| Compound | Symmetry | Functional | Remark | Average volume per atom [A^3/atom] | experiment |
|---|---|---|---|---|---|
| monoclinic ZrHfBr4Cl2 | C2/m | rev-vdW-DF2 | - | 29 | - |
| orthorhombic LaAu | Cmcm | r2SCAN meta-GGA | - | 28 | - |
| monoclinic GaAl | C2/m | PET-OMAD-S (machine-learned potential) | - | 17 | - |
| wurtzite indium(III) phosphide | P63mc | DFT (PBE) | - | 26 | InP (F-43m): volume = 25.41 Å³/atom (diffraction) |
| β-indium monoselenide | - | PBE+D3(BJ) | - | 30 | - |
| rhombohedral InAlPAs | R3m | DFT (PBEsol) | - | 24 | - |
| monoclinic SnSi5 | Cm | DFT-LDA | - | 22 | - |
| BaSrZr2O6 | I-42m | DFT (PBE) | doubtful | 15 | - |
| A15 Nb3Sn | Pm-3n | DFT (PBE) | - | 19 | volume = 18.64 Å³/atom (diffraction) |
| trigonal TaGeSi | P3212 | DFT (PBEsol) | - | 15 | - |
| orthorhombic GaAl2As2Sb | Imm2 | DFT (PBEsol) | - | 25 | - |
| Re2CrMoO12 | I4/mmm | PET-OMAD-S (machine-learned potential) | - | 13 | - |
| half-Heusler yttrium platinum antimonide | - | DFT (PBE) | - | 24 | volume = 23.05 Å³/atom (diffraction) |
| rhombohedral PbSnI6 | R3 | PBE+D3(BJ) | - | 41 | - |
| tetragonal Y2NiPtSb2 | P-4m2 | RPBE | - | 23 | - |
| SnSiGe2 | P-4m2 | DFT (PBEsol) | - | 26 | - |
| diamond-cubic Ge | Fd-3m | DFT (PBE) | - | 24 | volume = 22.64 Å³/atom (298 K, diffraction) |
| monoclinic CdBiO2Cl | P21/m | MACE-MPA-0+D3(BJ) (machine-learned potential) | - | 19 | volume = 18.65 Å³/atom (293 K, diffraction) |
| hexagonal AlBNAs | P-6m2 | optB88-vdW | - | 16 | - |
| half-Heusler TiNiGe | - | MACE-MPA-0+D3(BJ) (machine-learned potential) | - | 15 | - |
| monoclinic Mg2CdZnO4 | Pm | DFT (PBEsol) | - | 13 | - |
| full-Heusler FeCo2Ge | - | SevenNet-0 (machine-learned potential) | - | 12 | - |
| tetragonal hafnium orthosilicate | I-4m2 | DFT (PBE) | - | 12 | HfSiO4 (I41/amd): volume = 10.73 Å³/atom (diffraction) |
| MgGeP2 | I-42d | SevenNet-0 (machine-learned potential) | - | 23 | - |